Calculated properties

PW91 run on Ag-Cu-Ga compound AgCu2Ga [F-43m], at the lattice parameters of AgCu2Al finished: density of electronic states g(E) within roughly 0.2 eV on either side of the Fermi level = 0.266 states/eV per atom, Fermi velocity averaged over the Fermi surface = 12.12 10⁵ m/s
PBE+D3 run on chalcopyrite AgGaS2, biaxially strained by +1% in the (001) plane finished: calculated E_g = 1.05 eV; vs experiment: unstrained AgGaS2 (chalcopyrite, I-42d): band gap = 2.73 eV (300 K)
PBEsol run on cubic HfO2 finished: volume per atom = 10.5 Å^3/atom; vs experiment: volume = 11.15 Å³/atom (diffraction)
r²SCAN run on ordered Ba0.5Ca0.5F2 [P4/mmm], biaxially strained by +2% in the (001) plane finished: electron effective mass m* = 0.65 m0
PBE run on InGaPAs [R3m] finished: volume per atom = 25.1 Å^3/atom
LDA run on MgAg3 [Pm-3m], on the lattice of MgPd3 finished: calculated E_g = 0.00 eV
PBEsol run on PdIrSi [P-62m] (remark: doubtful: it includes the strain energy of another functional's geometry) finished: formation energy from the elements = -0.57 eV/atom
PBEsol run on 3C-CSi [F-43m], biaxially strained by +1.5% in the (110) plane finished: low-frequency dielectric constant = 10.6; vs experiment: unstrained CSi (3C, F-43m): static permittivity = 9.7 (300 K)
PBE+D3(BJ) run on 2H-GaS, biaxially strained by +1.5% in the (0001) plane finished: strain-induced change in total energy = 3.616 meV atom⁻¹, average of the two in-plane principal stresses (tension taken as positive) = 1.899 GPa
PBEsol run on distorted antiperovskite AsCa3N, +1.5% equibiaxial strain in (010), other strain components zero finished: calculated E_g = 0.90 eV
PBE run on AlAsGaSb [Pmm2], ε_[100] = +2%, uniaxial finished: strain-induced change in total energy = 2.807 meV atom⁻¹, uniaxial stress (tension positive) = 1.710 GPa
LDA run on antiperovskite AlCGd3, biaxially strained by +0.5% in the (001) plane finished: magnetization M = 4.25 μ_B/atom
MACE-MPA-0 (machine-learned potential) run on As4CZr4 [I4/mmm] finished: volume per atom = 26.4 Å^3/atom
LDA run on yttrium scandium aluminum nitride (YSc2Al2N5) [Imm2] finished: volume per atom = 10.6 Å^3/atom
PET-OMat-S (machine-learned potential) run on CoGe2PdSi2 [R-3m] finished: bulk modulus B = 118 GPa
GFN1-xTB (tight binding) run on B6N5P [Cm], biaxially strained by +1% in the (010) plane finished: calculated E_g = 3.51 eV
r²SCAN run on ordered In0.25Al0.75As [P2/m], P = 5 GPa finished: cell length a = 6.075 Å, b = 3.730 Å, unit cell dimension c = 6.522 Å, calculated density = 5.568 g/cm3, mean nearest-neighbour (NN) spacing = 2.583 Å, shortest As–X distance (X in the first shell) = 2.525 Å
HSE06+D3(BJ) run on zinc-blende GaP [F-43m] finished: calculated lowest direct bandgap = 2.573 eV; vs experiment: smallest direct gap = 2.78 eV (298 K, at zone centre)
PET-OMat-S (machine-learned potential) run on tantalum zirconium carbide (TaZrC2) [R-3m], at the lattice parameters of TaNbC2 finished: stiffness matrix element C44 = 254.4 GPa, ν (Hill average) = 0.240, longitudinal sound speed in the polycrystalline material = 7.529 km/s, transverse sound velocity v_t of the polycrystalline aggregate = 4.401 km/s, Θ_D (elastic) = 646.8 K
PBEsol run on MgTe [F-43m] (remark: without LO-TO splitting) finished: highest optical phonon frequency at Γ = 239 cm-1; vs experiment: MgTe (phase not stated): zone-centre TO phonon = 235 cm⁻¹ (300 K, Raman spectroscopy)
PBEsol run on vanadium manganese arsenide (VMnAs) [P4/nmm] finished: magnetization M = 0.69 μ_B/atom
GW (G0W0@PBE) run on AsIMg2 [R3m] finished: calculated E_g = 1.68 eV
PBEsol run on LuFe2 [Fd-3m] finished: volume per atom = 14.3 Å^3/atom
PBE run on half-Heusler HfNiSi, P = 8 GPa (remark: without LO-TO splitting) finished: highest optical phonon frequency at Γ = 323 cm-1